DFT results

Crystal	Symmetry	System	experimental value	Theory	Remark	Result
Mg2TaN3	Cmce, no. 64	-	-	DFT-HSE06	-	theoretical lowest direct band-gap energy E_dir 2.713 eV
C10H12N2	P21/c	-	-	GW (G0W0 from r2SCAN)	-	theoretical lowest direct band-gap energy E_dir 6.520 eV
chalcopyrite CuAlSe2	-	uniaxial strain ∥ [001]: -0.5%	unstrained CuAlSe2 (chalcopyrite, I-42d): band gap 2.67 eV (298 K)	r2SCAN0	doubtful: the differences between the cells may be largely numerical noise or rounding	theoretical lowest direct band-gap energy E_dir 3.275 eV
CaHgPH	R-3m, no. 166	-	-	DFT-HSE06	-	theoretical lowest direct band-gap energy E_dir 1.447 eV; directionally averaged hole effective mass (harmonic mean) 0.191 mₑ
B2Al3N4P	I-4m2	-	-	DFT-PBEsol	-	theoretical lowest direct band-gap energy E_dir 0.914 eV
PbZnTe2	R3m, no. 160	biaxially strained by +1% in the (0001) plane	-	DD-r2SCANH	-	theoretical lowest direct band-gap energy E_dir 1.374 eV
Bi2GeN2O2	P-3m1	-	-	HSEsol	-	theoretical lowest direct band-gap energy E_dir 1.915 eV; median of the optical transition energies 5.298 eV
C52H32N6	P-1	at 0.5 GPa	-	HSE06+D3	-	theoretical lowest direct band-gap energy E_dir 2.388 eV
B6NP4As	P3m1, no. 156	under 10 GPa pressure	-	DFT-HSE06	-	theoretical lowest direct band-gap energy E_dir 1.196 eV
wurtzite GaSb	P63mc, no. 186	keeping the AlSb lattice	GaSb (P63mc): band gap 0.84 eV (nanostructure, monochromated valence EELS onset)	DFT-HSE06	-	theoretical lowest direct band-gap energy E_dir 0.370 eV
Ba2MgHgO4	P2/m	-	-	DFT-HSE06	-	theoretical lowest direct band-gap energy E_dir 3.283 eV
WMoSSe3	P21/m, no. 11	-	-	MS2	-	theoretical lowest direct band-gap energy E_dir 1.379 eV